Computed values

With PBE+D4, we obtain for AlAsIn2P2 (No. 156) (remark: without LO-TO splitting) a top optical phonon of 428 cm-1. With GFN1-xTB (tight binding), we obtain for wurtzite indium monoarsenide ((11-20) biaxial strain, ε = -1%) (remark: without LO-TO splitting) a top optical phonon of 237 cm-1. Experimentally, InAs (P63mc) has a highest zone-centre phonon of 217.2 cm⁻¹ (nanostructure, 78 K, Raman scattering). With PET-OMat-S (machine-learned potential), we obtain for O3S6SeW2 (No. 65) (remark: without LO-TO splitting) a top optical phonon of 614 cm-1. Calculations on Ce3O8Zr (No. 123) with MACE-MPA-0+D3(BJ) (machine-learned potential) (remark: without LO-TO splitting) yield a top optical phonon of 602 cm-1. With CHGNet 0.3.0 (machine-learned potential), we obtain for tetrataenite (FeNi) (remark: without LO-TO splitting) a top optical phonon of 155 cm-1. Calculations on alpha-NiS (P63/mmc) (+2.4% shear strain between [11-20] and [1-100]) with GGA-PBE (remark: without LO-TO splitting) yield a top optical phonon of 274 cm-1. Experiment gives unstrained NiS (R3m) a highest zone-centre phonon of 370 cm⁻¹ (Raman). With GGA-PBE, we obtain for Ge2HfO6Ti (No. 225) (remark: without LO-TO splitting) a top optical phonon of 869 cm-1. Calculations on ZrGeO4 (P21) with SevenNet-l3i5 (machine-learned potential) (remark: doubtful; without LO-TO splitting) yield a top optical phonon of 724 cm-1. In the lab, ZrGeO4 (I41/a) shows a highest zone-centre phonon of 802 cm⁻¹ (powder, Raman spectroscopy). Calculations on ordered Si0.5Ge0.5 (No. 156) with GGA-PBE (remark: without LO-TO splitting) yield a top optical phonon of 466 cm-1. Experiment gives Si0.5Ge0.5 (diamond-type random alloy, Fd-3m) a highest zone-centre phonon of 490 cm⁻¹ (film, 300 K, Raman scattering). With PET-OMat-S (machine-learned potential), we obtain for CoFeGeSi (No. 4) (remark: without LO-TO splitting) a top optical phonon of 404 cm-1. With PET-MAD-S 1.6+D3(BJ) (machine-learned potential), we obtain for rhombohedral indium(II) selenide (remark: without LO-TO splitting) a top optical phonon of 233 cm-1. In experiments on it, the highest zone-centre phonon is 225 cm⁻¹ (γ (3R), single crystal, A1 nonpolar mode, Raman scattering). With vdW-DF2, we obtain for As3GaIn2 (No. 44) (remark: without LO-TO splitting) a top optical phonon of 210 cm-1. With MACE-MPA-0 (machine-learned potential), we obtain for O6Sr2TiZr (No. 38) (input structure: Amm2 (No. 38)) (remark: without LO-TO splitting) a top optical phonon of 770 cm-1. With PET-MAD-S 1.6 (machine-learned potential), we obtain for alpha-ditantalum carbide (remark: without LO-TO splitting) a top optical phonon of 608 cm-1. Calculations on hcp elemental magnesium ((11-20) biaxial strain, ε = -1.2%) with MEAM (force field) (remark: without LO-TO splitting) yield a top optical phonon of 258 cm-1. Measurements on unstrained Mg (hcp, P63/mmc) find a highest zone-centre phonon of 7.23 THz (290 K, Γ3+ mode, from force-constant fit to measured phonon data). With GGA-PBEsol, we obtain for a 2D form of GeSSe (strained +1.5% along both in-plane axes) (remark: without LO-TO splitting) a top optical phonon of 366 cm-1. Calculations on LiNa5S6 (No. 38) with GGA-PBE (remark: without LO-TO splitting) yield a top optical phonon of 470 cm-1. With PET-OMat-S (machine-learned potential), we obtain for PtCoNi2Si2 (P3m1) (remark: without LO-TO splitting) a top optical phonon of 387 cm-1. Calculations on Mg2O3Zn (No. 164) (uniaxially strained by +2% along [0001], zero transverse strain) with GGA-PBE (remark: without LO-TO splitting) yield a top optical phonon of 588 cm-1. Calculations on caesium hydride (CsH) (No. 221) with GGA-PBEsol (remark: without LO-TO splitting) yield a top optical phonon of 364 cm-1. With PET-OMat-S (machine-learned potential), we obtain for Si4TiW (No. 38) (remark: without LO-TO splitting) a top optical phonon of 411 cm-1. With PET-OMAD-S (machine-learned potential), we obtain for LaOPZn (No. 129) (+1% biaxial strain in (100), no Poisson relaxation) (remark: without LO-TO splitting) a top optical phonon of 398 cm-1. Calculations on Mg2Pt (No. 225) with revPBE (remark: without LO-TO splitting) yield a top optical phonon of 263 cm-1. Calculations on HfO9Pb3Ti2 (No. 8) with MACE-MPA-0+D3(BJ) (machine-learned potential) (remark: without LO-TO splitting) yield a top optical phonon of 799 cm-1. Calculations on Hg8S5Se3 (P3m1) with PET-OMat-S (machine-learned potential) (remark: without LO-TO splitting) yield a top optical phonon of 256 cm-1. Calculations on MoPb2 (No. 180) with GGA-PBE (remark: without LO-TO splitting) yield a top optical phonon of 150 cm-1. With Tersoff (force field), we obtain for ordered Ge0.375Si0.625 (No. 8) (+0.75% strain applied along the [100] axis) (remark: without LO-TO splitting) a top optical phonon of 510 cm-1. Calculations on hexagonal nickel monoselenide (at a pressure of 3 GPa) with WC (remark: without LO-TO splitting) yield a top optical phonon of 219 cm-1. Calculations on fluorite-type nickel disilicide with GGA-PBE (remark: without LO-TO splitting) yield a top optical phonon of 314 cm-1. With GGA-PBEsol, we obtain for zirconium monosulfide (ZrS) (No. 194) (remark: without LO-TO splitting) a top optical phonon of 342 cm-1. Calculations on AlB2-type lutetium disilicide ((0001) biaxial strain, ε = +0.5%) with GGA-PBE (remark: without LO-TO splitting) yield a top optical phonon of 391 cm-1. With PET-OMat-S (machine-learned potential), we obtain for IrNi2PtSi2 (No. 156) (remark: without LO-TO splitting) a top optical phonon of 390 cm-1.